Computed values

Calculations on K2NaSbSeS3 (Cmc21) with r2SCAN+rVV10 (remark: without LO-TO splitting) yield a highest optical phonon frequency at Γ of 375 cm-1. With r²SCAN, we obtain for ZnSiO3 (Pnma) (remark: without LO-TO splitting) a highest optical phonon frequency at Γ of 844 cm-1. With r2SCANh, we obtain for β-NaFeO2-type MgSiN2 (remark: without LO-TO splitting) a highest optical phonon frequency at Γ of 981 cm-1. Measurements on it find a highest zone-centre phonon of 1026 cm⁻¹ (wurtzite-derived orthorhombic, powder, Raman). With r²SCAN, we obtain for TaGaO4 (Cmmm) (remark: without LO-TO splitting) a highest optical phonon frequency at Γ of 838 cm-1.